Calculated properties

HSE06 hybrid DFT run on vacancy-ordered double perovskite cesium hafnium bromide (Fm-3m) finished: computed smallest direct gap = 4.39 eV
r²SCAN+rVV10 run on rhombohedral Ba2IP (R-3m) finished: cell volume per atom = 39.9 Å³/atom
r2SCAN meta-GGA run on chalcopyrite AgGaS2 (I-42d) finished: cell volume per atom = 21.5 Å³/atom; vs measured: volume = 21.30 Å³/atom (diffraction)
r²SCAN+rVV10 run on cubic Br6Rb2Zr (Fm-3m) finished: computed band-gap energy = 3.02 eV
r²SCAN+rVV10 run on vacancy-ordered double perovskite Br6HfRb2 (Fm-3m) finished: density ρ = 4.66 g cm⁻³, ΔE vs. competing phases = -83 meV per atom, cohesion energy = 3.78 eV/atom
r2SCAN meta-GGA run on orthorhombic Ag2GeS3 (Cmc2_1) finished: cell volume per atom = 22.4 Å³/atom; vs measured: volume = 22.06 Å³/atom (diffraction)
r²SCAN+rVV10 run on Ca2SbCl (R-3m) finished: density ρ = 3.35 g cm⁻³, ΔE vs. competing phases = 129 meV per atom, cohesion energy = 3.87 eV/atom
r2SCAN meta-GGA run on CaCu2Sn2 (I4/mmm) finished: magnetic moment per atom = 0.00 μ_B/atom
r²SCAN+rVV10 run on rhombohedral BrCa2Sb (R-3m) finished: heat of formation = -1.60 eV/atom
r²SCAN+rVV10 run on Sr2BiCl (R-3m) finished: heat of formation = -1.72 eV/atom
r²SCAN+rVV10 run on rhombohedral Ca2IP (R-3m) finished: cell volume per atom = 29.2 Å³/atom; vs measured: volume = 29.75 Å³/atom (diffraction)
DD-r²SCANH with spin-orbit coupling run on rhombohedral InScSe2 (R-3m) finished: computed band-gap energy = 0.66 eV
HSE06 hybrid DFT run on vacancy-ordered double perovskite K2TiCl6 (Fm-3m) finished: computed smallest direct gap = 3.41 eV
r²SCAN+rVV10 run on rhombohedral ISbSr2 (R-3m) finished: modulus of elasticity in shear = 15.9 GPa, modulus of elasticity = 40 GPa
r2SCAN meta-GGA run on NiAs-type BiRh finished: cell volume per atom = 21.0 Å³/atom; vs measured: volume = 20.55 Å³/atom (diffraction)
r²SCAN+rVV10 run on rhombohedral BiBrCa2 (R-3m) finished: modulus of elasticity in shear = 15 GPa, modulus of elasticity = 38 GPa
r2SCAN meta-GGA run on wurtzite-derived Mg2N3P finished: ε(0) = 9.3
r2SCAN meta-GGA run on chalcopyrite copper aluminum diselenide finished: magnetic moment per atom = 0.00 μ_B/atom
r²SCAN+rVV10 run on rhombohedral BiCa2Cl (R-3m) finished: density ρ = 4.46 g cm⁻³, ΔE vs. competing phases = 156 meV per atom, cohesion energy = 3.68 eV/atom
r²SCAN+rVV10 run on TlYTe2 (R-3m) finished: computed band-gap energy = 0.77 eV
r2SCAN meta-GGA run on rhombohedral InS2Sc (R-3m) finished: electronic part of the relative permittivity at the r²SCAN level = 9.79
r²SCAN+rVV10 run on vacancy-ordered double perovskite cesium zirconium chloride finished: modulus of elasticity in shear = 8 GPa, modulus of elasticity = 21 GPa
DD-r²SCANH with spin-orbit coupling run on β-BiKSe2 finished: offset of the lowest direct gap above the band gap computed with DD-r²SCANH = 0.28 eV
r2SCAN meta-GGA run on B20 manganese monosilicide finished: cell volume per atom = 11.8 Å³/atom; vs measured: volume = 11.82 Å³/atom (diffraction)
r2SCAN meta-GGA run on chalcopyrite magnesium silicon nitride finished: cell volume per atom = 10.6 Å³/atom
a fit to the RPA's screening (on r²SCAN's bands) run on tetragonal silver tetraiodozincate (Ag2ZnI4) (I-42m) finished: range-separation parameter = 1.15 Å⁻¹
r²SCAN+rVV10 run on Cs2TiCl6 (Fm-3m) finished: bulk modulus = 16 GPa
r²SCAN+rVV10 run on rhombohedral ClSbSr2 (R-3m) finished: density ρ = 4.07 g cm⁻³, ΔE vs. competing phases = 110 meV per atom, cohesion energy = 3.83 eV/atom
r2SCAN meta-GGA run on hexagonal Mn5Si3 finished: density ρ = 5.89 g cm⁻³, ΔE vs. competing phases = -80 meV per atom, cohesion energy = 4.15 eV/atom, electronic density of states at the Fermi level N(E_F) = 0.35 per eV per atom; vs measured: density = 6.02 g/cm³ (hexagonal, theoretical density)
DD-r²SCANH with spin-orbit coupling run on rhombohedral LuTe2Tl (R-3m) finished: offset of the lowest direct gap above the band gap computed with DD-r²SCANH = 0.98 eV
HSE06 hybrid DFT run on orthorhombic Ag2S3Si (Cmc2_1) finished: cell volume per atom = 21.7 Å³/atom
r²SCAN+rVV10 run on cubic potassium hexabromohafnate (K2HfBr6) (Fm-3m) finished: magnetic moment per atom = 0.00 μ_B/atom